formula & space group & system & theory & remark & result & measured \\
\hline
tetrataenite (FeNi) & - & shear strain of +1.12% between the [100] and [001] directions & PBEsol & - & magnetic moment per atom 1.58 μB per atom & unstrained Fe0.5Ni0.5 (alloy, Fm-3m): saturation moment per atom 1.56 μB (single crystal, 300 K, disordered, volume magnetization) \\
Cu2HfK2S4 & C2/m & - & r2SCAN & doubtful: the gap is so narrow that the bands may be inverted & me* 0.48 m0 & - \\
YTaN2O & Ima2 & - & r2SCAN & - & lowest optical phonon frequency at Γ (imaginary shown as negative) 82.27 cm-1 & - \\
TiSiO4 & Cmmm & - & LDA & - & me* 0.82 m0 & - \\
Ta5CuAl4 & P4/mmm & - & PBEsol & - & cell volume per atom 16.0 Å^3/atom & - \\
Ni5Cu4Ge2Sb & P3m1 & - & PBEsol & doubtful: the cells may differ in a second way, such as a distortion that only some of them made, so their differences needn't come from the stated change & cell volume per atom 12.2 Å^3/atom & - \\
TlAgPdZr & F-43m & - & RPA@r2SCAN & - & formation energy per atom -0.29 eV atom⁻¹ & - \\
Mg3S2Te & P-3m1 & -2% uniaxial deformation along [11-20] & r2SCAN & - & cell volume per atom 20.1 Å^3/atom & - \\
AuInS2 & P42/m & +1% biaxial strain in the (001) plane, other dimensions held & HSE06 & - & calculated electronic band gap 3.72 eV & - \\
AlMo3C2 MAX phase & - & - & PET-OMat-S (machine-learned potential) & - & cell volume per atom 12.4 Å^3/atom & - \\
CdMgSeTe & Pmn21 & on the lattice of HgMgSeTe & PBEsol & - & polycrystalline transverse sound velocity 1.744 km/s; elastic Debye temperature θD 187.2 K & - \\
PtZr3Hf3Sb2 & P-62m & under biaxial strain of +1% in the (0001) plane & PET-OMat-S (machine-learned potential) & - & energy relative to the unstrained structure 1.455 meV/atom; direction-averaged in-plane stress σip (positive for tension) 1.164 GPa & - \\
Ni5Lu & P6/mmm & - & PBEsol & - & formation energy per atom -0.32 eV atom⁻¹ & - \\
Rh2O3(II)-type Fe2O3 & Pbcn & +1% uniaxial deformation along [100] & r2SCAN-L & - & calculated electronic band gap 0.00 eV & unstrained Fe2O3 (hematite, R-3c): band gap 2.2 eV (direct) \\
AlMg2SrGe & I4mm & - & r2SCAN & - & theoretical density 3.224 g/cm³; avg. NN distance rNN 2.834 Å; unit-cell edge length a 4.539 Å; c-axis lattice parameter 35.37 Å; ⟨dNN⟩ (Al site, 5-fold coordination) 2.808 Å & - \\
L21 GaCo2Fe & - & P = 3 GPa & r2SCAN & - & cell volume per atom 11.2 Å^3/atom & GaCo2Fe (Fm-3m) at ambient pressure: volume 11.80 Å³/atom (diffraction) \\
Ti2Ta5 & R-3m & - & PBEsol & - & density of states within about 0.2 eV of the Fermi energy 1.651 states/eV per atom & - \\
SnZn2SiAs4 & I-42m & - & HSE06 & doubtful: it includes the strain energy of another functional's geometry & formation energy per atom -0.26 eV atom⁻¹ & - \\
BaRu2SbP & I4mm & on the lattice of BaRu2AsP & r2SCAN & - & incompressibility 108 GPa & - \\
C18H12N4 & P-1 & under biaxial strain of +1.5% in the (001) plane & optB86b-vdW & - & calculated electronic band gap 1.68 eV & - \\
C13H11Br2N2Sb & Cm & P = 4 GPa & LDA & - & calculated electronic band gap 1.75 eV & - \\
Hg2Cd3S3Te2 & I-4m2 & - & r2SCAN & - & cell volume per atom 29.3 Å^3/atom & - \\
Cs2TeO4 & I4/mmm & - & HSE06 & - & me* 0.76 m0 & - \\
SrNi2In2 & C2/m & - & LDA+U & - & density of states within about 0.2 eV of the Fermi energy 0.645 states/eV per atom & - \\
GaCo2Ge & Fm-3m & +2.25% [111] uniaxial strain, lateral dimensions fixed & PET-OMat-S (machine-learned potential) & - & energy relative to the unstrained structure 3.914 meV/atom; applied uniaxial stress (σ > 0 for tension) 4.328 GPa & - \\
RuScSr2O6 & P4/mmm & ordered P4/mmm structure with 33% unlike-atom pairs & PBEsol & - & cell volume per atom 12.6 Å^3/atom & - \\
Cu2SnSe2Te & Imm2 & - & PBEsol & - & formation energy per atom -0.19 eV atom⁻¹ & - \\
Zn4MgS3Se2 & Imm2 & - & PBEsol & - & directional harmonic mean hole mass ⟨1/mh*⟩⁻¹ 0.366 m0 & - \\
Ir8Ni & I4/mmm & - & PBEsol & - & cell volume per atom 13.7 Å^3/atom & - \\
Cu3BeS4 & P-43m & - & r2SCAN+D3(BJ) & - & cell volume per atom 16.2 Å^3/atom & - \\
Hf2Zr2TiSe10 & R3m & - & r2SCAN & - & density of states within about 0.4 eV of the Fermi energy 0.399 states/eV per atom & - \\
Au4Pt4Zr & I4/mmm & shear strain of +0.75% between the [100] and [001] directions & PBEsol & - & calculated electronic band gap 0.00 eV & - \\